First-principles data

[DFT-PBEsol] La6NiSn2 (Fm-3m): formation energy = -0.5 eV per atom
[rVV10] LaFAt2 (R3m), chlorine dopant on an astatine site (site 1 of 2), on 1 of 14 sublattice sites: substitution energy = -1.4 eV
[mBEEF] NbCaO3 (Pnma), (001) facet, t_film = 8.2 Å (remark: doubtful: it includes the strain energy of another functional's geometry): surface energy = 1.2 J/m²
[DFT-HSE06] Mg3SrC8 (Cm): formation energy = 0.4 eV per atom
[DFT-HSE06] Hg2MgTe3 (Cc), (010) facet, t_film = 6.9 Å: electron affinity = 3.6 eV
[DFT-PBEsol] Ba2OHI (C2/m), (100) facet, t_film = 6.1 Å: ionization potential = 5.0 eV
[vdW-DF3-opt1] CuIr4 (I4/m), gold dopant on a copper site, on 1 of 8 sublattice sites (remark: doubtful: it includes the strain energy of another functional's geometry): substitution energy = 1.0 eV
[DFT-PBEsol] Zn2PdNb, thin film exposing the (110) face, about 8 Å thick, orientation given in the ordered crystal's axes, with tungsten in place of the outermost niobium: work function = 4.6 eV
[WC] trilithium hexafluorovanadate (C2/c): largest spin moment on one atom = 1.478 μB
[r2SCAN+rVV10] Heusler Co2MnSi (remark: doubtful: the average over energy may be far from the value at the Fermi level itself, and can even change the other way): spin polarisation near the Fermi level = 86.84 %
[optB88-vdW] SnPtRuSc (I-4m2), (100) facet, t_film = 8.6 Å: work function = 4.2 eV
[DFT-HSE06] Zn4Ag4Ba (I4/m): theoretical band gap = 0.0 eV
[DFT-HSE06] BiNiAu (F-43m), neutral antisite gold on the bismuth sublattice, supercell size: 24 atoms: density of states within about 0.4 eV of the Fermi level = 0.351 states/eV per atom
[r2SCAN+D3(BJ)-ATM] HfTiIrAl8 (I4/mmm): formation energy = -0.5 eV per atom
[DFT-r2SCAN] Y8C4Bi (C2/m), (110) surface, 3.5 Å film: work function = 2.4 eV
[DFT-PBEsol] Zr3TaSi2 (Fmm2), Nb substituting for Ta, 1 in 6: density of states within about 0.4 eV of the Fermi level = 0.470 states/eV per atom
[BEEF-vdW] NiRb2As2 (Cmcm), (100) facet, t_film = 6.8 Å: work function = 2.1 eV
[DFT (LDA)] Cu2YbSi2 (I4/mmm), (100) facet, t_film = 5.9 Å (remark: doubtful: it includes the strain energy of another functional's geometry): surface energy = 1.6 J/m²
[DFT-HSE06] ZnHg2Cd3S6 (P3m1): theoretical widest gap near the Fermi level = 1.278 eV, theoretical gap between filled and empty levels = 1.278 eV
[N12] AgCu2Fr3Sb2 (C2/m) (remark: doubtful: the cell and its end members may not have kept one structure): energy of mixing from Fr3Ag3Sb2 and Fr3Cu3Sb2 in the R-3m structure = -0.173 meV/atom
[DFT-r2SCAN] LaRhPF (P4/nmm), neutral F vacancy, 32-atom cell: density of states within about 0.4 eV of the Fermi level = 0.503 states/eV per atom
[DFT-r2SCAN] Au2IrMg3 (P4/mmm): lattice constant a = 3.159 Å, lattice constant c = 9.929 Å, density = 11.05 g/cm³, mean distance to the nearest neighbour = 2.755 Å, shortest distance between two atoms = 2.680 Å
[MACE-MPA-0 (machine-learned potential)] Sr5Cu2O8 (I4/mmm), neutral Cu interstitial, 45-atom cell, from the pure elements: formation energy = 0.9 eV
[HSE03] ScZr2Fe (Pnma), (001) surface, 8.5 Å film (remark: doubtful: it includes the strain energy of another functional's geometry): surface energy = 1.6 J/m²
[EAM (force field)] Al3Cu7 (C2/m): bulk modulus = 152 GPa
[DFT-HSE06] ZnRh9Nb2 (P4/mmm), neutral antisite niobium on the zinc sublattice, 48-atom host supercell, chemical potentials taken from the elemental phases (remark: doubtful: it includes the strain energy of another functional's geometry): formation energy = -2.0 eV
[DFT-PBEsol] ZrAu2Ga, (110) film, about 9 Å thick: work function = 4.7 eV
[rev-vdW-DF2] Zn5CuHf6 (Immm), (001) facet, t_film = 20.7 Å (remark: doubtful: it includes the strain energy of another functional's geometry): surface energy = 2.0 J/m²
[r2SCAN+D3(BJ)] 3R-copper(I) aluminate: theoretical band gap = 2.3 eV
[r2SCAN+SOC] TaNb2WCo8 (P3m1), Hf substituting for Nb (next to 12 Co, 1 Nb and 3 W), 1 in 6: density of states within about 0.4 eV of the Fermi level = 1.389 states/eV per atom
[r2SCAN+SOC] TaWS2Se2, As substituting for Se (next to 1 Ta and 2 W) in a sheet, 1 in 12 (remark: doubtful: it includes the strain energy of another functional's geometry): substitution energy = 1.7 eV
[DFT-HSE06] CuSrSeF (P4/nmm): theoretical widest gap near the Fermi level = 2.446 eV, theoretical gap between filled and empty levels = 2.446 eV [expt.: CuSrSeF (P4/nmm): optical gap 2.8 eV (at an unstated temperature, by optical transmission, on a film)]